Compound & Symmetry & Case & Method & Remark & Result & lab value \\
\hline
rhombohedral RbAgF2 & R-3m & (10-10) face, 5.9 Å thick film & HSE & - & calculated direct band gap 3.530 eV & - \\
monoclinic CoTeI & P21/m & sheet, 1-layer-thick film & LDA & - & calculated direct band gap 0.691 eV & - \\
orthorhombic AuAsTe & Pca21 & - & HISS & - & calculated direct band gap 0.938 eV & - \\
monoclinic PtS2Cl2 & C2/m & sheet, 1-layer-thick film & evGW0@r2SCAN & - & calculated direct band gap 2.345 eV & - \\
orthorhombic BeZnSe2 & Pmn21 & (1 0 0) face, 9.5 Å thick film & GGA-PBEsol & - & calculated direct band gap 2.242 eV & - \\
LiMgH3 & R-3 & - & HSE & - & calculated direct band gap 5.249 eV & - \\
BaZnSe2 & Pnma & (001) surface, 15.2 Å film & HSE & - & calculated direct band gap 2.625 eV & - \\
orthorhombic Ca2PN3 & Cmce & (0 0 1) face, 16.8 Å thick film & r2SCAN+D3(BJ) & - & calculated direct band gap 3.011 eV & - \\
monoclinic ordered NaCl0.8Br0.2 & C2/m & (0 1 0) face, 8.0 Å thick film & r2SCAN+D3(BJ) & - & calculated direct band gap 4.899 eV & - \\
NbCuTe2 & P21/m & (010) surface, 5.7 Å film & r2SCAN+SOC & - & calculated direct band gap 0.538 eV & - \\
CaHgO2 & R-3m & - & HSE & - & calculated direct band gap 4.303 eV & - \\
trigonal cesium tin(IV) chloride & P-3m1 & (10-10) face, 18.7 Å thick film & HISS & - & calculated direct band gap 4.861 eV & bulk Cs2SnCl6 (Fm-3m): optical gap 4.39 eV (powder, UV-vis absorption edge) \\
orthorhombic BaHOBr & Pnma & (0 1 0) face, 8.6 Å thick film & r²SCAN & - & calculated direct band gap 4.925 eV & - \\
monoclinic ordered Bi2S2.5Se0.5 & C2/m & (0 1 0) face, 8.1 Å thick film & r²SCAN & - & calculated direct band gap 0.998 eV & - \\
tetragonal hafnium monosulfide & I41md & - & HSE & - & calculated direct band gap 0.449 eV & - \\
orthorhombic silver aluminium sulfide & Pna21 & (0 1 0) face, 3.9 Å thick film & r²SCAN & - & calculated direct band gap 3.445 eV & bulk AgAlS2 (chalcopyrite, I-42d): band gap 3.13 eV \\
rhombohedral SrSn2As2 & R-3m & (11-20) face, 8.4 Å thick film & MGGAC & - & calculated direct band gap 0.688 eV & - \\
tetragonal ordered In0.2Al0.8P & I-4 & - & HSE & - & calculated direct band gap 2.798 eV; harmonic average of the effective mass of holes over crystal directions 0.325 m_e & - \\
orthorhombic calcium zirconate & Cmcm & (0 1 0) face, 20.7 Å thick film & TASK & doubtful & calculated direct band gap 2.542 eV & - \\
monoclinic scandium oxyiodide & C2/m & - & LAK & - & calculated direct band gap 2.650 eV & - \\
tetragonal CaGa2SiN4 & I-42m & (1 0 0) face, 4.9 Å thick film & GGA-PBEsol & - & calculated direct band gap 0.310 eV & - \\
LaNbO4 & P2/c & - & HSE & - & calculated direct band gap 5.302 eV & LaNbO4 (monoclinic fergusonite, C2/c): band gap 4.35 eV (powder, UV-vis diffuse reflectance) \\
orthorhombic ordered Cd0.6Zn0.4S0.6Se0.4 & Imm2 & (1 0 0) face, 6.0 Å thick film & HSE & - & calculated direct band gap 2.387 eV & - \\
tetragonal CsAgCl2 & P4/nmm & (1 0 0) face, 9.9 Å thick film & MGGAC & - & calculated direct band gap 3.593 eV & - \\